BeCdSi$_{2}$P$_{4}$ (I$\bar{4}$, #82) | r²SCAN | Raman scattering efficiency of the strongest peak above 50 cm⁻¹ 1261.7 10⁻⁹ per cm and steradian | Raman efficiency summed over all non-longitudinal modes above 50 cm⁻¹ 4177.4 10⁻⁹ per cm and steradian | integrated intensity of the strongest Raman mode normalized to the total spectral area 30 %
TbK3Cl6 (P2_1/c) | r²SCAN | Raman scattering efficiency of the strongest peak above 50 cm⁻¹ 18.7 10⁻⁹ per cm and steradian | Raman efficiency summed over all non-longitudinal modes above 50 cm⁻¹ 93.9 10⁻⁹ per cm and steradian | integrated intensity of the strongest Raman mode normalized to the total spectral area 20 % | maximum zone-center phonon frequency without the nonanalytic correction 267 cm⁻¹
rhombohedral CaUO$_{4}$ | r²SCAN | Raman scattering efficiency of the strongest peak above 50 cm⁻¹ 1302.2 10⁻⁹ per cm and steradian | Raman efficiency summed over all non-longitudinal modes above 50 cm⁻¹ 2764.2 10⁻⁹ per cm and steradian | integrated intensity of the strongest Raman mode normalized to the total spectral area 47 % | maximum zone-center phonon frequency without the nonanalytic correction 690 cm⁻¹ [lab value: highest zone-centre phonon = 696 cm⁻¹ (Raman spectroscopy)]
Na2MoO4 (Fd-3m) | r²SCAN | Raman scattering efficiency of the strongest peak above 50 cm⁻¹ 105.3 10⁻⁹ per cm and steradian | Raman efficiency summed over all non-longitudinal modes above 50 cm⁻¹ 259.9 10⁻⁹ per cm and steradian | integrated intensity of the strongest Raman mode normalized to the total spectral area 41 % | maximum zone-center phonon frequency without the nonanalytic correction 910 cm⁻¹ [lab value: highest zone-centre phonon = 888 cm⁻¹ (cubic spinel, powder, 300 K, Raman spectroscopy)]
InAsS (Pnma) | LDA | Raman scattering efficiency of the strongest peak above 50 cm⁻¹ 23752.2 10⁻⁹ per cm and steradian | Raman efficiency summed over all non-longitudinal modes above 50 cm⁻¹ 92602.5 10⁻⁹ per cm and steradian | integrated intensity of the strongest Raman mode normalized to the total spectral area 26 % | maximum zone-center phonon frequency without the nonanalytic correction 301 cm⁻¹